How well do first-principles methods describe MoF5 (C2/m)?

Volume
- experiment: 14.65 Å³/atom (diffraction)
- calculated, SCAN: 14.16 Å³/atom
- calculated, LDA: 12.75 Å³/atom
- calculated, MS2: 16.56 Å³/atom
- calculated, rev-vdW-DF2: 13.93 Å³/atom
- calculated, r2SCAN-L: 14.53 Å³/atom
- calculated, r2SCAN+U: 14.58 Å³/atom
- calculated, r2SCAN+rVV10: 13.32 Å³/atom
- calculated, OFR2: 14.07 Å³/atom
- calculated, rVV10: 14.05 Å³/atom
- calculated, r²SCAN: 14.59 Å³/atom
- calculated, vdW-DF2: 14.9 Å³/atom
- calculated, optB86b-vdW: 14.29 Å³/atom
- calculated, BEEF-vdW: 15.92 Å³/atom
- calculated, r2SCAN+U+rVV10: 13.34 Å³/atom

Density
- experiment: 3.5 g/cm³
- experiment: 3.44 g/cm³ (monoclinic)
- calculated, r2SCAN+U+rVV10: 3.96 g/cm³
- calculated, r2SCAN+U: 3.62 g/cm³
- calculated, rev-vdW-DF2: 3.794 g/cm³

Highest zone-center phonon (calculated without LO-TO splitting)
- experiment: 762 cm⁻¹ (powder, 298 K, infrared spectroscopy)
- calculated, r2SCAN+U+rVV10: 757 cm⁻¹

Formation energy
- experiment: -1385 kJ/mol, or -2.392 eV/atom (formation enthalpy)
- experiment: -1387.4 kJ/mol, or -2.3966 eV/atom (formation enthalpy, monoclinic, 298 K)
- experiment: -1387 kJ/mol, or -2.396 eV/atom (formation enthalpy, alkaline hydrolysis calorimetry)
- calculated, optB88-vdW: -2.619 eV/atom
- calculated, r²SCAN: -2.684 eV/atom
- calculated, r2SCAN+rVV10: -2.7 eV/atom
- calculated, r2SCAN+U+rVV10: -2.616 eV/atom
- calculated, rev-vdW-DF2: -2.535 eV/atom
- calculated, vdW-DF2: -2.721 eV/atom
- calculated, BEEF-vdW, with its ensemble's spread: -2.567 eV/atom
- calculated, PET-OMATPES (a learned potential that was trained on r2SCAN), at its own relaxed structure and not DFT's: -2.662 eV/atom
- calculated, LAK: -2.807 eV/atom
- calculated, MS2: -2.429 eV/atom
- calculated, optB86b-vdW: -2.554 eV/atom
- calculated, vdW-DF3-opt2: -2.56 eV/atom
- calculated, r2SCAN+D4: -2.691 eV/atom
- calculated, LDA: -2.64 eV/atom